First-principles data

Task: estimate the r²SCAN result for Dy2ZrN3 [P-3m1].
Answer: mean atomic volume 13.6 Å^3/atom

Task: estimate the AMSET without the carriers' screening of phonons (r²SCAN's bands fitted to HSE06's, with spin-orbit coupling) result for Ca2SiSe4 [Pnma].
Answer: p-type carrier mobility at 600 K computed with AMSET 2 cm² V⁻¹ s⁻¹, (S²σ)_max for hole doping (AMSET, T = 600 K) 2.5 μW/(cm K²), AMSET thermopower at 600 K for 10¹⁹ cm⁻³ hole doping 487 μV/K, peak p-type ZT at 600 K with an assumed lattice thermal conductivity 0.14, AMSET hole mobility along the second-best axis at 600 K 1 cm² V⁻¹ s⁻¹ and hole POP scattering rate at 600 K (undoped crystal) 458.4 per ps

Task: estimate the HSE06 result for Ba3Ta6Si4O26 [P-62m].
Answer: mean atomic volume 14.0 Å^3/atom
Measurements on it find a volume of 13.91 Å³/atom (diffraction).

Q: What does Boltzmann equation in r²SCAN give for MgZn2N2 [P-3m1]?
A: The ratio of coherence conductivity κc to total lattice thermal conductivity κL at 300 K (BTE with the r2SCAN functional) is 13.98 %, the κL,max/κL,min (r2SCAN, 300 K) is 1.05, the lowest directional κL at 300 K (r2SCAN) is 3.60 W m⁻¹ K⁻¹, the mean relative phonon linewidth at 300 K (r2SCAN) is 7.9 % and the directionally averaged lattice thermal conductivity κL at 300 K from the r2SCAN phonon BTE is 3.66 W m⁻¹ K⁻¹.

Q: What does the Boltzmann equation for a metal (on r²SCAN's electron-phonon coupling, with PBEsol's spin-orbit correction) give for AgSbTe [C2/m]?
A: The r2SCAN electron mean free path at 300 K, including any spin-orbit correction is 7.0 nm, the phonon-limited electrical resistivity at 300 K is 120.42 μΩ·cm, the r2SCAN resistivity of a square wire of width 8 nm at 300 K, including any spin-orbit correction is 167.6 μΩ·cm, the τ_Drude (300 K, r2SCAN, SOC-corrected where applicable) is 12.4 fs, the r2SCAN electrical resistivity anisotropy ratio (max/min, including any SOC correction) is 4.35 and the phonon-limited resistivity at 300 K along the most conductive direction (r2SCAN, with any spin-orbit correction) is 63.95 μΩ·cm.

Task: estimate the r²SCAN, from the elastic constants result for zircon GdVO4.
Answer: vL (polycrystal) 6.03 km s⁻¹, vt (polycrystal) 2.98 km s⁻¹ and θD from the elastic constants Cij 401 K

Q: What does r²SCAN+rVV10 give for HgGa4As4S [I-4]?
A: The calculated energy gap is 0.55 eV.

Task: estimate the HSE06 result for GeSi7 [P-43m].
Answer: formation energy 0.01 eV per atom

Task: estimate the HSE06 result for LiGeTe2 [P-1].
Answer: calculated smallest direct gap 1.25 eV

Task: estimate the r²SCAN result for ilmenite-type CuVO3 [R-3].
Answer: theoretical density 5.47 g cm⁻³, E_compound − E_competing phases -4 meV per atom and E_coh 5.33 eV per atom

Task: estimate the Boltzmann equation in r²SCAN result for BaPo [Fm-3m].
Answer: ratio of coherence conductivity κc to total lattice thermal conductivity κL at 300 K (BTE with the r2SCAN functional) 0.71 %, anisotropy factor κ_lat(max)/κ_lat(min) at T = 300 K from the BTE with the r2SCAN meta-GGA 1.00, κ_lat along the lowest-conductivity axis (T = 300 K, BTE, r²SCAN) 5.60 W m⁻¹ K⁻¹, mean relative phonon linewidth at 300 K (BTE, r2SCAN) 1.10 % and directionally averaged lattice thermal conductivity κL at 300 K from the r2SCAN phonon BTE 5.60 W m⁻¹ K⁻¹

Task: estimate the r²SCAN result for MnRhSi [Pnma].
Answer: avg. imaginary dielectric constant from band-to-band transitions (800–2500 nm) 25.4, volume-normalized absorption cross-section of a small spherical particle in water, averaged over λ = 700–1350 nm 4.6 μm² per μm³ and volume-normalized absorption cross-section of a small spherical particle in water, averaged over λ = 400–700 nm 14.1 μm² per μm³

Task: estimate the r²SCAN result for Lu3SeS2 [P-3m1].
Answer: theoretical density 9.16 g cm⁻³, E_compound − E_competing phases 17 meV per atom, E_coh 5.54 eV per atom and N(EF) 0.44 per eV per atom

Task: estimate the r²SCAN result for Sn3WO6 [R-3] (remark: without LO-TO splitting).
Answer: highest phonon wavenumber at q = 0 (without LO–TO splitting) 748 cm^-1

Q: What does HSE06 give for YS2 [P21/c]?
A: The magnetic moment is 0.00 Bohr magnetons per atom.

Task: estimate the r²SCAN+rVV10 result for the Y3SiTe2 (0 0 1) surface [Immm].
Answer: work function Φ 3.19 eV

Task: estimate the HSE06 result for Ba2Hf7O16 [R-3].
Answer: high-frequency relative permittivity 4.11, lowest zone-center optical phonon frequency 88 cm^-1 and ω_max(Γ) with LO–TO splitting 778 cm^-1

Task: estimate the r²SCAN result for Tm2CO [C2/c].
Answer: theoretical density 10.62 g cm⁻³ and E_compound − E_competing phases 14 meV per atom

Q: What does r²SCAN give for the (211) surface of Fe8Al [I4/mmm]?
A: The specific surface energy is 2.48 J m⁻².

Q: What does r²SCAN+rVV10 give for Ba3Sn2 [I4/mmm]?
A: The shear modulus G is 11 GPa and the elastic modulus is 27 GPa.

Task: estimate the HSEsol, of the electrons alone, at long wavelengths result for ZnGaPS [R3m].
Answer: birefringence magnitude 0.059 and optical refractive index 2.642

Q: What does r²SCAN give for the Pd3B (0 3 1) surface [Pnma]?
A: The work function Φ is 4.96 eV.

Q: What does PBEsol give for Au2TiIn [Fm-3m]?
A: The shear modulus G is 23 GPa and the elastic modulus is 66 GPa.

Task: estimate the r²SCAN+rVV10 result for the SrNdAlO4 (1 1 0) surface [I4mm] (remark: 4f levels left out).
Answer: ionisation energy 5.83 eV